Computed values

| formula | expt. | functional | a-axis lattice constant [Å] |
|---|---|---|---|
| L21 Pd2TiSn | a = 6.335 Å (cubic MnCu2Al-type full Heusler, 300 K, powder XRD) | r2SCAN+D3 | 6.381 |